Computed values

With DFT (PBEsol), we obtain for TiMo3Si8 (Pm) a N(E) within ~0.4 eV of E_F of 0.349 states/eV per atom.
With SevenNet-0 (machine-learned potential), we obtain for SnSiO3 (P2/c) an E_form of -2.21 eV atom⁻¹.
Experimentally, TiTe (P63/mmc) at ambient pressure has a volume of 20.34 Å³/atom (diffraction). With HSE06 hybrid DFT, we obtain for NiAs-type titanium monotelluride (pressurized to 4.5 GPa) an average volume per atom of 19.8 Å³/atom.
Experimentally, Fe3Se4 (C2/m) has a saturation moment per atom of 0.09857 μB (experimental value quoted from Adachi 1961). With DFT (PBEsol), we obtain for triiron tetraselenide (C2/m) a magnetization M of 0.42 μB per atom.